Simulation summary

Calculations on Sn₃Ge₃Si₂ (P3m1) with PET-OMAD-S (machine-learned potential) yield a mean atomic volume of 26.2 A^3/atom.
With PET-OMat-S (machine-learned potential), we obtain for Mn₆In₂CN (P4/mmm) a mean atomic volume of 12.2 A^3/atom.
With CHGNet 0.3.0 (machine-learned potential), we obtain for HfSi₃O₈ (P3) a mean atomic volume of 18.7 A^3/atom.
With optB86b-vdW, we obtain for MgSO (R3m) (+1.6% biaxial strain in the (0001) plane) a mean atomic volume of 14.9 A^3/atom.
With PBEsol, we obtain for Mn₂Ni₄ZnSi (R3̄m) a mean atomic volume of 11.3 A^3/atom.
With MEAM (force field), we obtain for MnCoNi₆ (P4/mmm) (uniaxially strained by +3% along [001]) a mean atomic volume of 11.2 A^3/atom.
With PET-OMAD-S (machine-learned potential), we obtain for Al₇Ga₂P₃As₆ (Cm) (uniaxially strained by -1.5% along [100]) a mean atomic volume of 21.8 A^3/atom.
Calculations on AuTeI (P2₁/c) (ε_biax = +1.5% in the (010) plane) with PBE+D3(BJ) yield a mean atomic volume of 32.1 A^3/atom. In experiments on unstrained AuTeI (P21/c), the volume is 32.36 Å³/atom (diffraction).
With SevenNet-l3i5 (machine-learned potential), we obtain for Hf₃Al₃C₅ (P6₃/mmc) a mean atomic volume of 12.0 A^3/atom.
With MACE-MPA-0 (machine-learned potential), we obtain for DyTlSeTe (R3m) a mean atomic volume of 32.5 A^3/atom.
With MACE-MPA-0 (machine-learned potential), we obtain for Al3O4 (Imma) (at 6 GPa) (remark: doubtful: it relaxed to a cell whose proportions differ from the given one's by over 8%) a mean atomic volume of 9.3 A^3/atom.
Calculations on zinc-blende ZnS (F-43m) (+1% biaxial strain in the (111) plane) with LDA yield a mean atomic volume of 19.0 A^3/atom. When unstrained ZnS (F-43m) is measured, the volume is 20.51 Å³/atom (diffraction).
Calculations on Cd₅S₃Se₂ (R3m) with PBEsol yield a mean atomic volume of 26.1 A^3/atom.
With PBEsol, we obtain for SrSc₂TiO₆ (R32) a mean atomic volume of 12.4 A^3/atom.
With PBE, we obtain for TiOCl₂ (P4/mmm) a mean atomic volume of 22.0 A^3/atom.
Calculations on Rb₂PbCl₆ (Fm3̄m) with PBEsol+D3(BJ) yield a mean atomic volume of 27.2 A^3/atom. Measurements on it find a volume of 29.43 Å³/atom (diffraction).